Simulation summary

Within DFT (LDA), tetragonal Na2TlPS4 (space group I-42m) is found to have a theoretical band gap E_g of 2.55 eV.

Within BEEF-vdW, cubic Y4O (space group Pm-3m) is found to have a theoretical band gap E_g of 0.00 eV.

Within DFT (r2SCAN), monoclinic TlSeS (space group P2_1/c) is found to have a theoretical band gap E_g of 0.80 eV.

Within hybrid DFT (HSE06), orthorhombic TaW3 (space group Immm) is found to have a theoretical band gap E_g of 0.00 eV.

orthorhombic YC2 (space group Cmmm) was studied in hybrid DFT (HSE06), where its theoretical band gap E_g equals 0.00 eV. When YC2 (I4/mmm) is measured, the band gap is 0 eV (a metal, no gap).

Within DD-RSH-CAM, trigonal Cu2ThBr6 (space group P-31m) is found to have a theoretical band gap E_g of 5.02 eV.

rhombohedral RbAlC2O6 (space group R-3) (cell parameters taken from KAlC2O6) was studied in hybrid DFT (HSE06), where its theoretical band gap E_g equals 6.68 eV.

monoclinic Sr2HgO2Cl2 (space group C2/m) ((001) biaxial strain, ε = -1%) was studied in AM05, where its theoretical band gap E_g equals 3.46 eV.

rhombohedral Sc2SnS (space group R-3m) was studied in DFT-PBEsol, where its theoretical band gap E_g equals 0.00 eV.

rhombohedral SrNiF6 (space group R-3m) ((11-20) biaxial strain, ε = -4.5%) was studied in PBEsol+SOC, where its theoretical band gap E_g equals 1.37 eV.

Within r2SCAN+D3(BJ), cubic Ba3AsCl3 (space group Pm-3m) (cell parameters taken from Sr3AsCl3) is found to have a theoretical band gap E_g of 0.51 eV.

rhombohedral BaPdH2 (space group R-3m) was studied in AM05, where its theoretical band gap E_g equals 0.94 eV.

Within DFT (r2SCAN), tetragonal SrCo2As2 (space group I4/mmm) is found to have a theoretical band gap E_g of 0.00 eV.

Within hybrid DFT (HSE06), tetragonal SrCu2Te2 (space group I4/mmm) ([100] axis strained uniaxially by +1.2%) is found to have a theoretical band gap E_g of 1.13 eV.

Within hybrid DFT (HSE06), tetragonal InAlP2 (space group P-4m2) ((100) biaxial strain, ε = +1.5%) is found to have a theoretical band gap E_g of 2.03 eV. Experiment gives Al0.5In0.5P (alloy, F-43m) a smallest direct gap of 2.61 eV (film, 6e+17 carriers per cm³, p-type cladding layer in laser structure, photoreflectance).

orthorhombic Pt3GeSi2 (space group C222) (cell parameters taken from Pt3PdSi2) was studied in DFT (r2SCAN), where its theoretical band gap E_g equals 0.00 eV.

Within GW (G₀W₀@r2SCAN), monoclinic SrGaH5 (space group P2_1) (cell parameters taken from BaGaH5) is found to have a theoretical band gap E_g of 5.13 eV.

Within hybrid DFT (HSE06), tetragonal Al4P3As (space group P-4m2) ((001) biaxial strain, ε = +2%) is found to have a theoretical band gap E_g of 2.02 eV.

Within DFT (r2SCAN), tetragonal MgAg2SnSe4 (space group I-42m) ((100) biaxial strain, ε = +0.5%) is found to have a theoretical band gap E_g of 0.45 eV.

rhombohedral TiMo6 (space group R-3m) was studied in hybrid DFT (HSE06), where its theoretical band gap E_g equals 0.00 eV.

triclinic Ba2Te3S (space group P1) was studied in HISS (remark: doubtful: the gap is so narrow that the bands may be crossed or inverted), where its theoretical band gap E_g equals 0.14 eV.

Within B3LYP, orthorhombic Al2GeO5 (space group Cmcm) is found to have a theoretical band gap E_g of 6.31 eV.

Within HSE03+SOC, trigonal Zr3SSeTe4 (space group P3m1) ((0001) biaxial strain, ε = +2%) is found to have a theoretical band gap E_g of 0.00 eV.

orthorhombic ScGa2N3 (space group Imm2) was studied in hybrid DFT (HSE06), where its theoretical band gap E_g equals 3.63 eV.

hexagonal YAl2 (space group P6_3/mmc) was studied in DFT (r2SCAN), where its theoretical band gap E_g equals 0.00 eV. In the lab, YAl2 (Fd-3m) shows a band gap of 0 eV (a metal, no gap).

Within DFT (LDA), tetragonal MoMgZn2 (space group P4/mmm) is found to have a theoretical band gap E_g of 0.00 eV.

monoclinic SnPtS2SeTe (space group Cm) was studied in HSE06+D3(BJ), where its theoretical band gap E_g equals 0.17 eV.

Within DFT-PBEsol, orthorhombic HgZn5S6 (space group C222) is found to have a theoretical band gap E_g of 1.46 eV.

Within hybrid DFT (HSE06), cubic W2ZnO4 (space group Fd-3m) is found to have a theoretical band gap E_g of 0.00 eV.

W2InGaO8 (space group Imm2) (at 4.5 GPa) was studied in r2SCAN-L, where its theoretical band gap E_g equals 0.00 eV.

tetragonal BaSr3Ti4O12 (space group P4/mmm) was studied in MVS, where its theoretical band gap E_g equals 2.29 eV. As measured, Ba0.25Sr0.75TiO3 (alloy, Pm-3m) has a band gap of 3.4 eV (film, UV-vis spectrophotometry).

Within rSCAN, cubic Ta3NbNi4Ga4 (space group P-43m) is found to have a theoretical band gap E_g of 0.36 eV.